Simulation summary

## NaLi2Sb (Fm-3m, #225), under 2.5 GPa
PET-MAD-S 1.6+D3(BJ) (machine-learned potential) results
atomic volume: 17.5 A^3/atom

## ZrTaCN (P4/mmm, #123)
DFT-LDA results
atomic volume: 11.1 A^3/atom

## sodium azide (R-3m, #166)
r2SCAN meta-GGA results
atomic volume: 14.2 A^3/atom

## Ca2ZnN2 (I4/mmm, #139), biaxial ε∥ = -0.8%, (001) plane
DFT (PBEsol) results
atomic volume: 15.5 A^3/atom
lab value: unstrained Ca2ZnN2 (I4/mmm): volume 16.26 Å³/atom (diffraction)

## MgZnO2 (P3m1, #156), biaxial ε∥ = +0.75%, (0001) plane
DFT (PBEsol) results
atomic volume: 11.9 A^3/atom

## β-brass (CuZn) (Pm-3m, #221)
r2SCAN meta-GGA results
atomic volume: 12.4 A^3/atom
lab value: volume 12.77 Å³/atom (diffraction)

## osmium (P63/mmc, #194)
DFT (PBE) results
atomic volume: 14.3 A^3/atom
lab value: volume 13.99 Å³/atom (diffraction)

## InGaN2 (R3m, #160), uniaxial strain ε = +1% along [0001]
GFN1-xTB (tight binding) results
atomic volume: 15.0 A^3/atom

## Y4As3P (Pm-3m, #221)
PET-OMAD-S (machine-learned potential) results
atomic volume: 23.4 A^3/atom

## MgZnSe2 (R-3m, #166)
DFT (PBEsol) results
atomic volume: 19.3 A^3/atom

## L10 TiGa
DFT (PBEsol) results
atomic volume: 15.1 A^3/atom

## In2Sn (Fm-3m, #225)
DFT (PBE) results
atomic volume: 32.0 A^3/atom

## HfTaN2 (P-6m2)
DFT (PBEsol) results
atomic volume: 10.9 A^3/atom

## VW3N4 (P-6m2, #187)
r2SCAN meta-GGA results
atomic volume: 9.8 A^3/atom

## indium phosphide, biaxial ε∥ = -1.5%, (001) plane
PET-OMat-S+D3(BJ) (machine-learned potential) results
atomic volume: 25.2 A^3/atom
lab value: unstrained InP (F-43m): volume 25.03 Å³/atom (diffraction)

## HfTa2C3 (P-3m1, #164)
r2SCAN meta-GGA results
atomic volume: 11.5 A^3/atom

## wurtzite zinc selenide
DFT (PBE) results
atomic volume: 23.6 A^3/atom
lab value: volume 22.39 Å³/atom (diffraction)

## AlB2-type scandium diboride (P6/mmm, #191), under 15 GPa
r2SCAN meta-GGA results
atomic volume: 9.4 A^3/atom
lab value: ScB2 (P6/mmm) at ambient pressure: volume 10.08 Å³/atom (diffraction)

## bcc tantalum, biaxial ε∥ = +0.5%, (001) plane
DFT (PBE) results
atomic volume: 18.4 A^3/atom
lab value: unstrained Ta (Im-3m): volume 18.06 Å³/atom (diffraction)

## Sc2Al (P63/mmc, #194)
r2SCAN meta-GGA results
atomic volume: 21.3 A^3/atom

## ScInN2 (P4/mmm)
DFT (PBEsol) results
atomic volume: 11.9 A^3/atom

## HfSiC2 (R3m, #160), uniaxial strain ε = -1% along [0001]
optB88-vdW results
atomic volume: 13.1 A^3/atom

## ZnCdO2 (P4/mmm, #123)
DFT (PBEsol) results
atomic volume: 11.6 A^3/atom

## gallium phosphide, under 8 GPa
GFN1-xTB (tight binding) results
atomic volume: 20.5 A^3/atom
lab value: GaP (F-43m) at ambient pressure: volume 20.24 Å³/atom (diffraction)